Computed values

r2SCAN meta-GGA gives Li4Al4Ti2Nb4WO25 [P1] a magnetic moment of 0.00 μB per atom.
r2SCAN meta-GGA predicts that LiBO2 [I-42d] has an E_f of -2.56 eV per atom. As measured, LiBO2 (P21/c) has a formation enthalpy of -1017.9 kJ/mol.
r2SCAN+D4 predicts that BiAgTe3 [R-3m, no. 166] has a crystal density of 7.87 g/cm^3, an energy relative to competing phases of 71 meV/atom and a DOS at EF of 0.33 per eV per atom.
HSE06 hybrid DFT predicts that 2H-Ge0.5Si0.5 has a calculated band gap Eg of 0.97 eV. When Ge0.5Si0.5 (alloy, amorphous) is measured, the optical gap is 1.45 eV (film, hydrogenated a-Si,Ge:H, about 50 at.% Ge, glow discharge, Tauc plot).
r2SCAN+DMFT at 600 K with J = 1.25 eV and a fixed double counting, paramagnetic, with an assumed rate for phonons gives C14 Co2Mg (j: 1.25, double counting: fixed, bands: r2scan, kelvin: 600) a paramagnetic ρ_DMFT(600 K) of 71 μΩ-cm.
r2SCAN meta-GGA gives NbTiAuCaO6 [R3, no. 146] a bulk modulus K of 144 GPa.
G0W0@r2SCAN, with spin-orbit coupling where it matters, at 300 K gives ilmenite-type SnTiO3 (start: r²SCAN, carriers: holes) a m*_DOS (holes, G0W0) of 0.51 m_0.
Boltzmann equation in PET-MAD, on a structure that the potential relaxed and DFT didn't predicts that CdP2 (cadmium diphosphide) [I4122, no. 98] (temperature: 300) has an isotropic average of the lattice thermal conductivity κl at 300 K from MLP-based BTE calculations of 4.83 W/m·K, a largest principal value of the lattice thermal conductivity tensor at 300 K (machine learning interatomic potential, phonon BTE) of 6.52 W/m·K, a smallest eigenvalue of κ_lat (ML potential, phonon BTE, T = 300 K) of 3.98 W/m·K, an anisotropy factor κ_lat(max)/κ_lat(min) at T = 300 K from the BTE with MLIP force constants of 1.64, an average isotopically pure lattice thermal conductivity at 300 K (BTE, machine-learning potential) of 4.91 W/m·K and a phonon ⟨Γ/ω⟩ at 300 K (MLIP, BTE) of 1.94 %. Experiment gives CdP2 (P43212) a thermal conductivity of 15 W/(m K) (single crystal, 300 K).
Boltzmann equation in PET-MAD, on a structure that the potential relaxed and DFT didn't predicts that Pd2LaAgO4 [P42/mmc, no. 131] (temperature: 300) has an isotropic average of the lattice thermal conductivity κl at 300 K from MLP-based BTE calculations of 3.48 W/m·K, a largest principal value of the lattice thermal conductivity tensor at 300 K (machine learning interatomic potential, phonon BTE) of 6.51 W/m·K, a smallest eigenvalue of κ_lat (ML potential, phonon BTE, T = 300 K) of 1.97 W/m·K, an anisotropy factor κ_lat(max)/κ_lat(min) at T = 300 K from the BTE with MLIP force constants of 3.30, an average isotopically pure lattice thermal conductivity at 300 K (BTE, machine-learning potential) of 3.51 W/m·K and a phonon ⟨Γ/ω⟩ at 300 K (MLIP, BTE) of 3.09 %.
HSE06 hybrid DFT predicts that GeSb2Te4 (GST124) [Pnma, no. 62] has a calculated Eg (direct) of 0.26 eV.
r2SCAN meta-GGA predicts that ordered Ga0.5Al0.5S [C2/c, no. 15] has an E_f of -0.83 eV per atom.
r2SCAN meta-GGA predicts that BiSn2Pt3 [Cmcm, no. 63] has a magnetic moment of 0.00 μB per atom.
r2SCAN meta-GGA gives ScAlTeO6 [P42nm] an atomic volume of 10.7 Å3/atom.
r2SCAN meta-GGA gives the Pd3S(112) surface [Cmcm, no. 63] a work function of 5.16 eV.
r2SCAN meta-GGA gives SnFe7 [Im-3m, no. 229] a largest atomic magnetic moment of 2.85 μ_B, a net magnetization of 2.08 T, an absolute value of the spin polarization at EF of 21 % and a lowest energy among non-FM spin configurations, referenced to FM of 156 meV per magnetic atom.
HSE06 hybrid DFT gives Cu3Au3Ta2Te8 [R3m] a calculated band gap Eg of 1.78 eV.
r2SCAN+rVV10 gives VS3 [P21/m, no. 11] (remark: without scattering by spins) a lattice thermal conductivity along the a axis at 300 K from the Boltzmann transport equation with r2SCAN of 9.26 W/m·K, a component of the lattice thermal conductivity tensor along b at 300 K (DFT-r2SCAN, BTE) of 13.22 W/m·K, a c-axis lattice thermal conductivity at 300 K from the Boltzmann transport equation with r2SCAN of 1.36 W/m·K, a Tr(κL)/3 of the isotopically pure material at 300 K (BTE, r2SCAN functional) of 7.95 W/m·K and a lattice contribution to the thermal conductivity at 300 K, maximized over direction (Boltzmann equation, r2SCAN functional) of 13.22 W/m·K.
r2SCAN meta-GGA gives Os6La4O19 [I23, no. 197] a calculated band gap Eg of 0.00 eV.
r2SCAN meta-GGA gives ReAlO4 [I-4m2, no. 119] an atomic volume of 11.1 Å3/atom.
optB86b-vdW predicts that RuONCl3 [Cmcm, no. 63] has a crystal density of 3.23 g/cm^3 and an energy relative to competing phases of -20 meV/atom.
r2SCAN+rVV10 predicts that RaSr2PbTe4 [Cmmm] has a calculated band gap Eg of 2.29 eV.
r2SCAN meta-GGA predicts that Be6GeO8 [I-42m] has a bulk modulus K of 188 GPa.
r2SCAN meta-GGA predicts that GdB3O6 (gadolinium metaborate) [P-1, no. 2] has a magnetic moment of 0.00 μB per atom.
r2SCAN+rVV10 predicts that SnCaTe2 [R-3m, no. 166] has an E_f of -1.05 eV per atom.
r2SCAN+rVV10 gives the alpha-germanium selenide(100) surface a surface energy per unit area of 0.25 J/m^2.
r2SCAN+rVV10 gives the Te3Se3(01-12) surface [R3, no. 146] a surface energy per unit area of 0.28 J/m^2.
r2SCAN meta-GGA gives PdLi2H6 [Fm-3m, no. 225] (carriers: electrons, per-atom: 0.1) a SC transition temperature (r2SCAN, electron-doped, 0.1 e⁻/atom) of 91.3 K, a r2SCAN superconducting transition temperature from anisotropic theory with 0.1 added electrons per atom of 100.2 K, a r2SCAN electron-phonon coupling constant λ at a doping of 0.1 electrons per atom of 5.11 and an α²F-weighted log-average phonon energy from r2SCAN with 0.1 excess electrons per atom of 15.6 meV.
evGW0 from r2SCAN gives ordered Ge0.25Si0.75C [Pmn21, no. 31] an evGW0 direct band gap of 3.88 eV.
r2SCAN meta-GGA gives K2NaNi3H9 [R-3m] an atomic volume of 10.3 Å3/atom.
r2SCAN meta-GGA gives Bi3Li3Te2O12 [Ia-3d, no. 230] a modulus of rigidity (G) of 50 GPa and an elastic modulus (E) of 131 GPa.
r2SCAN meta-GGA gives IrNa3B [P4/nmm, no. 129] an E_f of -0.16 eV per atom.
HSE06 hybrid DFT predicts that HfTiO4 [P21] has a calculated Eg (direct) of 4.19 eV and a bandgap calculated with spin–orbit coupling (SOC) of 4.14 eV. In the lab, HfTiO4 (orthorhombic, Pbcn) shows an optical gap of 3.42 eV (nanostructure, nanocrystalline sputtered film, allowed indirect transition, optical transmission).